Calculated properties

DFT (PBEsol) run on Cd3Zn2S3Te2 (I-4m2) finished: electron effective mass = 0.09 m_e
HSE06 hybrid DFT run on As2Cu2Sr, film with its surfaces parallel to the (100) planes, slab thickness of about 11 Å, indexed in the ordered cell, Cu atoms nearest the surface replaced with Ni finished: work function = 4.14 eV
r2SCAN+SOC run on BaIrP (P213), sulfur substituting for phosphorus, 1-in-8 replacement finished: density of states within about 0.4 eV of the Fermi level = 0.261 states/eV per atom
r2SCAN+SOC run on Ge5Hf10Mo (Amm2), dopants far apart finished: density of states within about 0.4 eV of the Fermi level = 0.635 states/eV per atom
HSE06+D3 run on ScSCl (Pmmn), sheet, 1 layer finished: theoretical smallest direct gap = 3.281 eV, hole mass (harmonic mean over directions) = 0.445 m_e
PBE0 run on Al2Fe3Si3 (P-1) finished: theoretical band gap = 1.69 eV [measured: band gap = 0.18 eV (polycrystal, Arrhenius plot of resistivity)]
HSE06 hybrid DFT run on B2Co9Si4 (I-42m) finished: density of states within about 0.4 eV of the Fermi level = 0.188 states/eV per atom, spin polarisation near the Fermi level = 29.77 %, largest spin moment on one atom = 1.104 μB
optB88-vdW run on BiO3Sr (R3), neutral missing strontium atom (site 2 of 2), vs. pure elements, 30 atoms/cell (remark: doubtful: it includes the strain energy of another functional's geometry) finished: formation energy = 8.29 eV
TM run on ordered GaP0.5Sb0.5 (P1), indium substituting for gallium (site 4 of 6), 1-in-12 replacement (remark: doubtful: it includes the strain energy of another functional's geometry) finished: substitution energy = 0.41 eV
HSE06 hybrid DFT run on MoNbPt14 (P4/mmm), neutral missing platinum atom (site 4 of 5), vs. pure elements, 32 atoms/cell (remark: doubtful: it includes the strain energy of another functional's geometry) finished: formation energy = 1.46 eV
r2SCAN meta-GGA run on Ge2As2Te5 (P-3m1), Be substituting for As, 1 in 8 (remark: doubtful: it includes the strain energy of another functional's geometry) finished: substitution energy = -0.27 eV
r2SCAN+rVV10 run on ordered MoS0.5SeTe0.5 (P3m1), neutral missing tellurium atom, supercell size: 24 atoms finished: mean outward shift of the defect site's first shell of neighbours = -0.076 Å, largest shift of a host atom = 0.099 Å
PBEsol+DMFT run on Hf2Se10V2Zr (C2/m) finished: theoretical band gap = 0.00 eV
DFT (PBEsol) run on AlRu6Zr5 (C2/m) finished: density of states within about 0.4 eV of the Fermi level = 0.300 states/eV per atom
r2SCAN+rVV10 run on ZrTi3V8 (P3m1), Hf substituting for V (site 1 of 4), 1 in 24 finished: density of states within about 0.4 eV of the Fermi level = 1.707 states/eV per atom
HSE06 hybrid DFT run on AlRh4TiZn2 (P4/mmm) finished: density of states within about 0.4 eV of the Fermi level = 0.190 states/eV per atom
TASK run on GeInTe (R-3m), 2D slab, 1L finished: ionization potential = 5.26 eV
HSE12s run on Mg2Pd4Sn3, (001) film, about 9 Å thick ({0001} on the underlying hexagonal axes) finished: theoretical band gap = 0.00 eV
DFT (PBEsol) run on Ga2IrLa5(0 1 0) (Pbam), thickness t = 18.1 Å finished: work function = 2.76 eV
v2-sregTM run on 1T-tantalum disulfide (remark: doubtful: the cell's symmetry or starting geometry may have kept it from a lower structure) finished: density of states within about 0.4 eV of the Fermi level = 0.469 states/eV per atom
r2SCAN meta-GGA run on Ag2AlCu (P4mm) finished: volume = 15.1 Å³/atom
DFT (PBEsol) run on Fe2Ni6Pd, film with its surfaces parallel to the (001) planes, slab thickness of about 7 Å, indexed in the ordered cell, Ni atoms nearest the surface replaced with Pt finished: mean distance to the nearest neighbour = 2.491 Å, height between the outermost atoms = 6.548 Å, distance from a replaced site to the nearest atom of the rest of the film = 2.503 Å
r2SCAN meta-GGA run on La3N3O4Si2 (I-4m2), neutral hydrogen interstitial, vs. pure elements, 48 atoms/cell finished: formation energy = 1.62 eV
DFT (PBEsol) run on Co3Nb2Ru(10-10) (P63/mmc), thickness t = 4.1 Å finished: work function = 4.19 eV
HSE06 hybrid DFT run on Ag2MgS4Ti (I-4), arsenic substituting for sulfur, 1-in-16 replacement finished: substitution energy = 2.56 eV
HSE06 hybrid DFT run on Cr3Ge2V3 (R32) finished: density of states within about 0.4 eV of the Fermi level = 0.379 states/eV per atom
HSEsol+SOC run on AuV(0 1 0) (P21/m), thickness t = 4.1 Å (remark: doubtful) finished: work function = 4.43 eV
r2SCAN+SOC run on Ga3Sb3Sc10 (P-62m), neutral scandium-on-antimony antisite, supercell size: 32 atoms finished: density of states within about 0.4 eV of the Fermi level = 0.812 states/eV per atom
PBEsol+D3(BJ) run on ordered Ga0.4Al0.6 (R-3m) (remark: doubtful: it includes the strain energy of another functional's geometry) finished: formation energy = 0.00 eV/atom
r2SCAN meta-GGA run on BaTiNiAs2 (I-4m2), (100) surface, 6.0 Å film finished: largest spin moment on one atom = 0.633 μB
HSE06 hybrid DFT run on As2Cl9Cs3 (P-3m1), rubidium substituting for cesium (site 2 of 2), 1-in-6 replacement finished: theoretical widest gap near the Fermi level = 3.412 eV, theoretical gap between filled and empty levels = 3.412 eV
DD-r2SCANH run on β-TeI (C2/m), neutral Te vacancy (5-fold site), 24-atom cell finished: theoretical widest gap near the Fermi level = 0.758 eV [measured: undoped TeI (β, C2/m): band gap = 0.78 eV (single crystal, thermal gap from conductivity, electrical conductivity vs temperature)]